Computed values

Formula; Space group; System; Method; Remark; Result; measured
In3GaAs2Sb2; Pmm2; +3% biaxial strain in the (001) plane, other dimensions held; r²SCAN; -; "mean distance to the nearest neighbour 2.725 Å; shortest distance from As to its first shell of neighbours 2.618 Å; longest distance from As to its first shell of neighbours 2.721 Å"; -
FeRhIr4; Amm2; -; PET-OMat-S (machine-learned potential); -; lowest optical phonon at the zone centre (negative if imaginary) 113.1 cm⁻¹; -
tetragonal Cd5ZrSc4; P4/mmm, #123; -; TM; doubtful: the cell isn't fully relaxed; energy of formation -0.2 eV/atom; -
tetragonal InZnAu2La; P4/nmm, #129; -; r²SCAN; doubtful; density of states within about 0.2 eV of the Fermi level 0.604 states/eV per atom; -
2H-WTe2; -; at 1 GPa; rev-vdW-DF2; -; "onset of strong absorption (10 per μm) 1.368 eV; reflectance at 589 nm 47.56 %; refractive index at 589 nm 4.854; extinction coefficient at 589 nm 1.659; refractive index at 193 nm 1.638; extinction coefficient at 193 nm 2.165"; -
CoCu3; Cmcm; spins parallel; HSE; -; computed band gap 0.0 eV; -
orthorhombic Mo2VHfN2; Amm2, #38; -; LDA; -; density of states within about 0.2 eV of the Fermi level 0.695 states/eV per atom; -
orthorhombic Ag4TiMg; Cmmm, #65; -0.75% uniaxial strain along [100]; r²SCAN; -; "density of states within about 0.2 eV of the Fermi level 0.436 states/eV per atom; energy relative to the unstrained cell 0.434 meV/atom; uniaxial stress, positive in tension -1.218 GPa"; -
CoNi3Ge2; P4mm; +0.8% biaxial strain in the (001) plane; r²SCAN; -; strain normal to the (001) plane -0.738 %; -
orthorhombic AlTi3Ag3Co; C222, #21; -; r²SCAN; doubtful: it includes the strain energy of another functional's geometry; energy of formation 0.1 eV/atom; -
monoclinic Na3BrI2; Cm, #8; -; GGA-PBEsol; -; "lattice constant a 8.360 Å; lattice constant b 14.68 Å; lattice constant c 4.861 Å; density 2.755 g/cm³; mean distance to the nearest neighbour 2.901 Å"; -
rhombohedral Pb4Ni3; R-3m, #166; -; r²SCAN; -; "density 11.59 g/cm³; mean distance to the nearest neighbour 2.627 Å; lattice constant a 4.240 Å; lattice constant c 27.74 Å; mean distance from the Pb site to its first shell of neighbours 2.863 Å"; -
RbKCuP; P21/m; -; HSE; -; energy of formation -0.4 eV/atom; -
LuZrBi; P4/nmm; -; PET-OMat-S (machine-learned potential); -; "elastic constant C44 19.45 GPa; Poisson's ratio (Hill average) 0.339"; -
orthorhombic Pd2Ni2Pt4Mg; Imm2, #44; -; PET-OMat-S (machine-learned potential); -; energy of formation -0.2 eV/atom; -
L10 PtCo; -; spins 120° spiral; AM05; -; net moment 0.0 μB/atom; PtCo (P4/mmm): net moment = 1.2 μB/atom